| Compound | Space group | System | observed | Functional | Remark | Result |
|---|---|---|---|---|---|---|
| Rh2PtCoAl4 | R-3m | - | - | DFT-r2SCAN | - | electronic DOS in a window of about ±0.2 eV centered on the Fermi energy 0.216 states/eV per atom; spin polarisation near the Fermi level 35.43 %; maximum atom-resolved spin moment 1.335 μ_B |
| MgTi3C | Pm-3m | - | - | PET-MAD-S 1.6 (machine-learned potential) | - | polycrystalline longitudinal sound velocity 8.458 km s⁻¹; polycrystalline transverse sound velocity 4.823 km s⁻¹; Debye temperature from elastic constants 642.4 K |
| Cu3Si | I4/mmm | - | - | DFT-HSE06 | - | theoretical band gap 0.00 eV |
| CsBe2Cl5 | C2 | - | - | DFT-r2SCAN | - | E_f -1.87 eV atom⁻¹ |
| PbCdSTe | Cm | - | - | DFT-PBEsol | - | Hill shear modulus 20.95 GPa; aggregate Young's modulus Y (VRH) 56.10 GPa; Poisson's ratio (Voigt–Reuss–Hill average) 0.339; polycrystalline longitudinal sound velocity 3.364 km s⁻¹; polycrystalline transverse sound velocity 1.661 km s⁻¹; Debye temperature from elastic constants 186.9 K |
| Li2PdF3Br | Amm2 | - | - | DFT-HSE06 | doubtful: it includes the strain energy of another functional's geometry | E_f -1.85 eV atom⁻¹ |
| YHf2N3 | P-3m1 | +2% uniaxial strain along [0001] | - | mBEEF | - | theoretical band gap 0.00 eV |
| AlB3N4 | P-43m | pressure: 4 GPa | - | PET-OMat-S (machine-learned potential) | - | atomic volume 7.0 Å^3/atom |
| K3AuO2 | Ibam | fixed K3AgO2 cell | - | revM11 | - | theoretical minimum direct band gap 8.061 eV |
| MgZr3N | Pmmm | biaxially strained by -1.2% in the (100) plane | - | DFT-r2SCAN | - | atomic volume 18.8 Å^3/atom |
| NaAgGa2Te4 | I-4 | biaxially strained by -2.25% in the (001) plane | - | PET-OMat-S (machine-learned potential) | - | strain energy 3.469 meV per atom; average in-plane stress (tensile positive) -0.751 GPa |
| Ta2O5 | Cmmm | pressure: 1.5 GPa | - | PET-OMAD-S (machine-learned potential) | - | bulk modulus B0 228 GPa |
| cubic BN | - | applied [110]–[001] shear of +2.25% | - | DFT-PBEsol | - | strain energy 4.228 meV per atom; τ 10.26 GPa |
| CsCdGaCl6 | P312 | - | - | PBEsol+D3(BJ) | - | electron effective mass 0.74 mₑ |
| ordered PbSnSeS0.5Te0.5 | Cm | biaxially strained by +3% in the (001) plane, cell otherwise fixed | - | DFT-HSE06 | doubtful: the cells may differ in a second way, such as a distortion that only some of them made, so their differences needn't come from the stated change | frequency of the lowest Γ-point optical mode (negative values denote imaginary frequencies) 14.79 cm-1 |
| TaV3S4Se4 | P3m1 | - | - | rVV10 | - | magnetization M 0.24 μ_B/atom |
| ordered Sn0.25Ge0.25Si0.5O2 | C2/m | - | - | DFT-HSE06 | - | theoretical band gap 4.64 eV |
| B2 CsBr | - | - | bulk modulus 15.8 GPa (295 K, average of room-temperature measurements in Landolt-Börnstein) | DFT-PBEsol | - | bulk modulus B0 16 GPa |
| CdSe | R3m | uniaxial [1-100] strain of -3% | - | PET-MAD-S 1.6 (machine-learned potential) | - | strain energy 3.517 meV per atom; uniaxial stress (tension positive) -1.221 GPa |
| GaBNP | Pmc21 | - | - | DFT-r2SCAN | without LO-TO splitting | highest phonon wavenumber at q = 0 (without LO–TO splitting) 859 cm-1 |
| LiAg2La3O6 | C2/m | - | - | r2SCAN+D4 | - | frequency of the lowest Γ-point optical mode (negative values denote imaginary frequencies) 44.40 cm-1; orientationally averaged electronic relative permittivity εr,∞ 4.052; static refractive index n(0) averaged over directions 2.013 |
| LiSrCuCl5F | P1 | - | - | HISS | doubtful | orientationally averaged effective hole mass (harmonic average) 1.401 mₑ |
| Ti2VSi3 | Amm2 | biaxially strained by -0.8% in the (100) plane | - | DFT-PBEsol | without LO-TO splitting | highest phonon wavenumber at q = 0 (without LO–TO splitting) 413 cm-1 |
| Ca2MgSe3 | P-3m1 | - | - | PET-OMAD-S (machine-learned potential) | - | Hill shear modulus 33.55 GPa; aggregate Young's modulus Y (VRH) 83.22 GPa; single-crystal elastic constant C11 95.01 GPa; single-crystal elastic constant C12 30.17 GPa; single-crystal elastic constant C13 34.17 GPa; single-crystal elastic constant C33 93.68 GPa |